Simulation summary

Ca₄AsI₅ (C2/m, no. 12) by DFT (r2SCAN) → volume per atom 36.9 Å^3/atom
CuHg₂GaS₄ (I-4, no. 82) by hybrid DFT (HSE06) → volume per atom 22.1 Å^3/atom
ZnAl₂GeN₄ (I-42m, no. 121) by DFT (r2SCAN) → volume per atom 10.9 Å^3/atom
ZrNiGa (P-62m, no. 189) by DFT (r2SCAN) → volume per atom 15.5 Å^3/atom
BaSiO3 (P212121) by DFT (r2SCAN) → volume per atom 16.1 Å^3/atom
Na6OTe2 (P-3m1) by r2SCAN+rVV10 → volume per atom 22.8 Å^3/atom
ZrZn2Sn (P4/mmm) by DFT (r2SCAN) → volume per atom 18.1 Å^3/atom
Ti₃Pt (Pm-3n, no. 223) by OFR2 → volume per atom 15.6 Å^3/atom [experiment: volume = 15.91 Å³/atom (diffraction)]